DFT results

Q: What does GW (G₀W₀@PBEsol) give for a sheet of Bi₂Se₂Te (No. 160) (2 layers thick)?
A: The calculated electronic band gap is 0.8 eV.
Experimentally, bulk Bi2Se2Te (alloy, R-3m) has a band gap of 0.25 eV (ARPES at 10-80 K).

Task: estimate the PBEsol result for Ag substituting for Ca in Ca2WO5 (C2) (1 in 8) (remark: doubtful: the cell isn't fully relaxed).
Answer: total spin moment per cell 1 μ_B and maximum site-projected spin moment 0.391 μ_B

Task: estimate the HISS result for the (112̄0) surface of intermetallic Pt₂Pd₇ (No. 162) (9.5-Å-thick slab).
Answer: density of states within about 0.2 eV of the Fermi energy 0.925 states/eV per atom

Task: estimate the PBEsol result for PtPd4Cu4 (I4/mmm).
Answer: density of states within about 0.2 eV of the Fermi energy 0.818 states/eV per atom, GH 59.56 GPa, VRH Young's modulus 162.2 GPa, elastic constant C11 301.1 GPa, elastic constant C12 121.5 GPa and elastic constant C13 172.1 GPa

Task: estimate the r²SCAN+rVV10 result for tin replacing indium (site 1 of 4) in In₄Al₃As₆Sb (No. 8) (1 in every 12 substituted) (remark: doubtful: it includes the strain energy of another functional's geometry).
Answer: substitution energy E_sub 1.4 eV

Task: estimate the revTPSS result for the (001) surface of AlSiP₃ (No. 62) (9.1-Å-thick slab) (remark: doubtful: it includes the strain energy of another functional's geometry).
Answer: surface formation energy 0.7 J/m2

Task: estimate the HSE06 result for Mn substituting for Ni in Ti3NiGe2Si2 (Pm) (1 in 4).
Answer: density of states within about 0.4 eV of the Fermi energy 0.365 states/eV per atom, degree of spin polarisation around EF 1.00 %, total spin moment per cell 3.296 μ_B and maximum site-projected spin moment 3.894 μ_B

Task: estimate the HSE06 result for CmCd₃O₄ (No. 221).
Answer: polycrystalline shear wave velocity 2.304 km s⁻¹ and elastic Debye temperature θD 317.0 K

Task: estimate the r2SCAN result for intermetallic Nb₂Ru₂Au (No. 127).
Answer: lattice constant a 7.355 Å and cell parameter along the c axis 3.045 Å

Task: estimate the MACE-MPA-0 (machine-learned potential) result for gallium replacing tin in SnGe₂Si₉ (No. 8) (1 in every 4 substituted).
Answer: substitution energy E_sub -0.2 eV

Q: What does r²SCAN+D3(BJ) give for Bi₂Se₂ClI (No. 156)?
A: The calculated largest gap near EF is 1.290 eV and the calculated E_gap (HOMO-LUMO) is 1.290 eV.

Q: What does r2SCAN give for the lithium rhodium selenide LiRhSe₂ (No. 164)?
A: The mean atomic volume is 18 Å3/atom.